## orthorhombic Au1 Ba1 Gd1 S3 [Cmcm, No. 63]
r²SCAN results
V/N: 24.6 Å3/atom

## monoclinic Np2 Rb3 S6 U1 [C2/m, No. 12]
r2SCAN+rVV10 results
V/N: 28.6 Å3/atom

## orthorhombic Si2 Ti1 [Pnma, No. 62]
r²SCAN results
V/N: 14.4 Å3/atom
measured: Si2 Ti1 (Fddd): volume 14.14 Å³/atom (diffraction)

## SrRhCuSb2 [P4/nmm]
r²SCAN results
V/N: 22.4 Å3/atom

## orthorhombic Ba2 Bi1 K1 O5 [Immm, No. 71]
r²SCAN results
V/N: 18.8 Å3/atom

## monoclinic Cd1 Cl6 Cs2 Li2 [C2/m, No. 12]
r2SCAN+rVV10 results
V/N: 28.2 Å3/atom

## monoclinic Al11 Mg17 Si1 [Cm, No. 8]
r²SCAN results
V/N: 19.6 Å3/atom

## monoclinic Fe1 Ni3 Zn1 [C2/m, No. 12]
r²SCAN results
V/N: 11.2 Å3/atom

## triclinic C18H14O3 [P-1, No. 2]
r2SCAN+rVV10 results
V/N: 8.8 Å3/atom

## monoclinic Ag3 Cu1 Sr6 [P21/m, No. 11]
r²SCAN results
V/N: 36.6 Å3/atom

## C17H15NO4S [P-1]
r2SCAN+rVV10 results
V/N: 9.2 Å3/atom

## orthorhombic As2 Li1 Rb2 Sn1 [Ibam, No. 72]
r2SCAN+rVV10 results
V/N: 29.6 Å3/atom